DFT results

- trigonal ZrTaSiSn (P3m1): PET-MAD-S 1.6 (machine-learned potential) volume per atom 20 A^3/atom
- tetragonal perovskite SrSnO₃: HSE volume per atom 13 A^3/atom [experiment: SrSnO3 (Pnma): volume 13.13 Å³/atom (diffraction)]
- cubic TiFeCo₄ (F4̄3m): GGA-PBEsol (remark: doubtful) volume per atom 11 A^3/atom
- orthorhombic Sr₂SnO₄ (Cmce): SevenNet-0 (machine-learned potential) volume per atom 15 A^3/atom
- tetragonal Fe₂Rh₅Ni (I4/mmm): BEEF-vdW volume per atom 14 A^3/atom
- rhombohedral In₂CoNiBi₂ (R3m): r²SCAN volume per atom 21 A^3/atom
- orthorhombic ordered Ta₃W₀.₅Mo₀.₅ (Pmmm): GGA-PBEsol volume per atom 17 A^3/atom
- C27H20OSe2 (P-1): HSE06+D3 volume per atom 11 A^3/atom [experiment: volume 11.08 Å³/atom (298 K, diffraction)]
- tetragonal Li₄UO₅ (I4/m): SevenNet-0+D3(BJ) (machine-learned potential) volume per atom 10 A^3/atom
- tetragonal CsK₂AsO₄ (I4̄2m): GGA-PBEsol volume per atom 20 A^3/atom
- tetragonal ordered CdS₀.₂₅Se₀.₅Te₀.₂₅ (P4̄m2), ε_[001] = -1%, uniaxial: HSE volume per atom 29 A^3/atom
- hexagonal PtMo₂Se₂Te₄ (P6̄m2): r2SCAN+rVV10 volume per atom 25 A^3/atom